DFT results

Zn2SSe [P-4m2]; HSE06@PBE; computed band gap: 2.68 eV
GeSi5N8 [Pm], -3.6% biaxial strain in the (100) plane, other dimensions held; PBE0; computed band gap: 6.76 eV
Na4SbVAs4 [I222]; LDA; computed band gap: 0.82 eV
trigonal InAl2Sb3 [P3m1]; GW (G0W0@LDA); computed band gap: 0.79 eV
wurtzite lithium iodide, +1.2% equibiaxial strain in (0001); TPSS; computed band gap: 4.64 eV [observed: LiI (P63mc): optical gap = 6.12 eV (film, exciton spectrum)]
orthorhombic CdHgZnTe3 [Imm2]; revPBE; computed band gap: 0.28 eV
In2TeSe [Cm], -2.4% uniaxial strain along [100]; PBEsol; computed band gap: 0.26 eV
orthorhombic PTO (PbTiO3) [Amm2], +1% equibiaxial strain in (001); PBE; computed band gap: 2.29 eV
WZ aluminum arsenide, shear strain of +3% between the [0001] and [11-20] directions; LDA (remark: doubtful: the k-points may have missed a band edge, or a crossing of bands); computed band gap: 1.59 eV [observed: unstrained AlAs (F-43m): band gap = 2.17 eV (indirect, approximate)]
CdSnS3, 2D sheet, in-plane ε_xx = ε_yy = +1.5%; LDA; computed band gap: 0.00 eV
monoclinic Sr2HfRuO6 [C2/m], +4.5% equibiaxial strain in (001); vdW-DF-cx; computed band gap: 0.00 eV
tetragonal CaCoNiP2 [I-4m2], ε_[001] = +3.6%, uniaxial; PBE; computed band gap: 0.00 eV
MnBi2Te4, sheet; PBE; computed band gap: 0.76 eV
rhombohedral CdPtH6 [R-3], 3 GPa; PBEsol; computed band gap: 1.06 eV
rhombohedral TiZr2Ge [R-3m]; r2SCAN (remark: not the ground state); computed band gap: 0.00 eV
hexagonal Sr6GaP5 [P63/mcm]; PBEsol; computed band gap: 0.72 eV